Computed values

## LaY2Sc2 (space group P4/mbm)
DFT-PBEsol results
mean atomic volume: 29.4 A^3/atom

## SrCaScAgTe4 (space group P2/m)
PET-OMAD-S (machine-learned potential) results
mean atomic volume: 29.3 A^3/atom

## monoclinic wolframite-type copper tungstate
DFT-HSE06 results
remark: not the ground state
mean atomic volume: 11.0 A^3/atom
experiment: CuWO4 (P-1): volume = 11.02 Å³/atom (diffraction)

## NiSn3 (space group P63/m)
DFT-r2SCAN results
mean atomic volume: 21.8 A^3/atom

## Cd2HgZnTe4 (space group P1)
PET-OMat-S+D3(BJ) (machine-learned potential) results
mean atomic volume: 33.1 A^3/atom

## TiIrGe (space group Pnma)
PET-MAD-S 1.6 (machine-learned potential) results
mean atomic volume: 15.2 A^3/atom

## La8Sb4AsS3 (space group C2/m)
DFT-PBEsol results
mean atomic volume: 29.6 A^3/atom

## MnCoPt2Pd2Ni10 (space group I4/mmm)
DFT-r2SCAN results
mean atomic volume: 12.0 A^3/atom

## TiRh6Al5 (space group Cmmm)
PET-MAD-S 1.6 (machine-learned potential) results
mean atomic volume: 13.5 A^3/atom

## Co4Pd3Mn2 (space group C2/m)
DFT-PBEsol results
mean atomic volume: 12.6 A^3/atom

## MgZn2Al3Sb3Te3 (space group Cm)
WC results
mean atomic volume: 30.1 A^3/atom

## CoAg2Cu3 (space group P-3m1)
EAM (force field) results
mean atomic volume: 13.9 A^3/atom

## Sc3Rh2Sn (space group P4/mmm)
DFT-PBEsol results
mean atomic volume: 18.2 A^3/atom

## NaO2Cl (space group C2/c)
DFT-r2SCAN results
mean atomic volume: 14.7 A^3/atom

## RbLi2AcSb2 (space group C2/m)
SevenNet-l3i5 (machine-learned potential) results
mean atomic volume: 32.7 A^3/atom

## SrMg5Se6 (space group C2/m)
DFT-r2SCAN results
mean atomic volume: 22.2 A^3/atom